Calculated properties

When Y6RhZn5 [Cmmm] is calculated with MACE-MPA-0 (machine-learned potential), the volume per atom is 22.3 Å^3/atom.
We ran HSE06 on orthorhombic ordered Co₂VSi₀.₅Ge₁.₅ [Amm2, no. 38] (remark: doubtful: the cell isn't fully relaxed) and found that its volume per atom is 14.4 Å^3/atom.
We ran r2SCAN on monoclinic HfMnSi₂V [C2/m, no. 12] and found that its volume per atom is 14.5 Å^3/atom.
We ran PBEsol on Ba2MgS2I2 [I4/mmm] and found that its volume per atom is 30.7 Å^3/atom.
When orthorhombic Ba₃CuIr₂Rh₃Sn₆ [F222, no. 22] is calculated with PET-MAD-S 1.6 (machine-learned potential), the volume per atom is 24.2 Å^3/atom.
When orthorhombic BaPbZn [Cmcm, no. 63] is calculated with PBEsol, the volume per atom is 31.7 Å^3/atom. When BaPbZn (P63/mmc) is measured, the volume is 32.34 Å³/atom (diffraction).
We ran r2SCAN0 on orthorhombic AuBaLuTe₃ [Cmcm, no. 63] and found that its volume per atom is 31.5 Å^3/atom.
We ran r2SCAN-L on ZrVMoGa4 [I-4m2] and found that its volume per atom is 15.8 Å^3/atom.
When trigonal Cl₂PRh [P3m1, no. 156] is calculated with r2SCAN+rVV10, the volume per atom is 19.7 Å^3/atom.
We ran HISS on orthorhombic La₄Ni₂PdPt [Pmm2, no. 25] and found that its volume per atom is 24.6 Å^3/atom.
We ran vdW-DF3-opt2 on orthorhombic C₂Hf₄Si [Cmcm, no. 63] and found that its volume per atom is 15.3 Å^3/atom.
When orthorhombic GeHfO₈Sn₂ [Cmmm, no. 65] is calculated with HSE06, the volume per atom is 11.5 Å^3/atom.
When cubic Cs₂F₆NaTi [Fm3̄m, no. 225] is calculated with PBEsol, the volume per atom is 16.6 Å^3/atom. In the lab, Cs2F6NaTi (P-3m1) shows a volume of 17.47 Å³/atom (diffraction).
When ScCoBN [P4/nmm] is calculated with r2SCAN, the volume per atom is 9.9 Å^3/atom.
When Si4CSn3 [P-4m2] is calculated with PBEsol, the volume per atom is 21.7 Å^3/atom.
We ran PBEsol on trigonal La₃P₂S [P3̄m1, no. 164] and found that its volume per atom is 26.0 Å^3/atom.
When tetragonal Ag₅CaMg [I4̄m2, no. 119] is calculated with HSE06, the volume per atom is 20.4 Å^3/atom.
When orthorhombic AsMgPd₂ [Pnma, no. 62] is calculated with r2SCAN, the volume per atom is 16.6 Å^3/atom.
We ran r2SCAN on K2CdPbO4 [P2/m] and found that its volume per atom is 15.5 Å^3/atom.
When orthorhombic Ir₄RuSc₆ [Immm, no. 71] is calculated with MACE-MPA-0 (machine-learned potential), the volume per atom is 18.1 Å^3/atom.
When orthorhombic Co₄NiPt₃ [Immm, no. 71] is calculated with r2SCAN, the volume per atom is 12.7 Å^3/atom.
When orthorhombic GeSiSn [Imma, no. 74] is calculated with PBEsol, the volume per atom is 25.4 Å^3/atom.
We ran r2SCAN on CoPtSi [P4/nmm] and found that its volume per atom is 12.6 Å^3/atom.
We ran HSE06 on monoclinic LaMo₂N₆Y [Pm, no. 6] and found that its volume per atom is 16.0 Å^3/atom.